{"compound": "AcThPSe3", "space_group": "P21/m, monoclinic", "method": "r²SCAN+rVV10", "bulk modulus B0 [GPa]": 80}
{"compound": "HfMo4Si3", "space_group": "C2/m, monoclinic", "method": "DFT (PBE)", "bulk modulus B0 [GPa]": 214}
{"compound": "SrZn2As2", "space_group": "P-3m1, trigonal", "method": "DFT (r2SCAN)", "bulk modulus B0 [GPa]": 61}
{"compound": "fluorite TiO2", "space_group": "Fm-3m", "method": "DFT (PBE)", "bulk modulus B0 [GPa]": 249, "experiment": "TiO2 (rutile, P42/mnm): bulk modulus = 203 GPa (powder, isothermal, K' assumed 4, cubic anvil press XRD)"}
{"compound": "sulvanite Cu3VS4", "space_group": "P-43m, cubic", "method": "DFT (PBE)", "bulk modulus B0 [GPa]": 42}
{"compound": "Cr2GaC", "space_group": "P63/mmc, hexagonal", "method": "DFT (r2SCAN)", "bulk modulus B0 [GPa]": 143, "experiment": "bulk modulus = 188 GPa (powder, synchrotron XRD in a diamond anvil cell to 50 GPa)"}
{"compound": "Li3La3SnSi2", "space_group": "P-62m", "method": "DFT (r2SCAN)", "bulk modulus B0 [GPa]": 51}
{"compound": "AlAsO3", "space_group": "Pnma, orthorhombic", "method": "r²SCAN+rVV10", "bulk modulus B0 [GPa]": 176}
{"compound": "Sc2BeC2", "space_group": "I4/mmm, tetragonal", "method": "DFT (PBE)", "bulk modulus B0 [GPa]": 127}
{"compound": "chalcopyrite-type ZnSnSb2", "method": "r²SCAN+rVV10", "bulk modulus B0 [GPa]": 50, "experiment": "bulk modulus = 52.6 GPa (polycrystal, from pulse-echo speeds of sound extrapolated to zero porosity)"}
{"compound": "Be3SiB2", "space_group": "Pn-3m, cubic", "method": "DFT (PBE)", "bulk modulus B0 [GPa]": 162}
{"compound": "RhPtZn2", "space_group": "Fm-3m", "method": "DFT (r2SCAN)", "bulk modulus B0 [GPa]": 200}
{"compound": "LaMo2Re2Si2", "space_group": "Cmmm, orthorhombic", "method": "DFT (r2SCAN)", "bulk modulus B0 [GPa]": 152}
{"compound": "EuRh2Be2", "space_group": "I4/mmm", "method": "DFT (r2SCAN)", "bulk modulus B0 [GPa]": 65}
{"compound": "Ba3AcFe4O12", "space_group": "Im-3m, cubic", "method": "r²SCAN+U", "bulk modulus B0 [GPa]": 162}
{"compound": "NiCoF4", "space_group": "P21/c, monoclinic", "method": "DFT (r2SCAN)", "bulk modulus B0 [GPa]": 136}
{"compound": "DyAu4In", "space_group": "F-43m, cubic", "method": "DFT (PBE)", "bulk modulus B0 [GPa]": 107}
{"compound": "Nb2Ru", "space_group": "I4/mmm, tetragonal", "method": "DFT (r2SCAN)", "bulk modulus B0 [GPa]": 227}
{"compound": "PbU2O4Cl4", "space_group": "C2/m, monoclinic", "method": "r²SCAN+rVV10", "bulk modulus B0 [GPa]": 40}
{"compound": "K2NiC2", "space_group": "P-3m1", "method": "DFT (r2SCAN)", "bulk modulus B0 [GPa]": 40}
{"compound": "Pd3Pt3In2Ge", "space_group": "P-62m, hexagonal", "method": "DFT (r2SCAN)", "bulk modulus B0 [GPa]": 156}
{"compound": "Nd4O4Se3", "space_group": "Amm2, orthorhombic", "method": "r²SCAN+rVV10", "bulk modulus B0 [GPa]": 91}
{"compound": "CrNiB", "space_group": "Pnma, orthorhombic", "system": "spin-unpolarized", "method": "DFT (r2SCAN)", "bulk modulus B0 [GPa]": 298}
{"compound": "BaEuZn2Si2", "space_group": "P-3m1, trigonal", "method": "DFT (r2SCAN)", "bulk modulus B0 [GPa]": 54}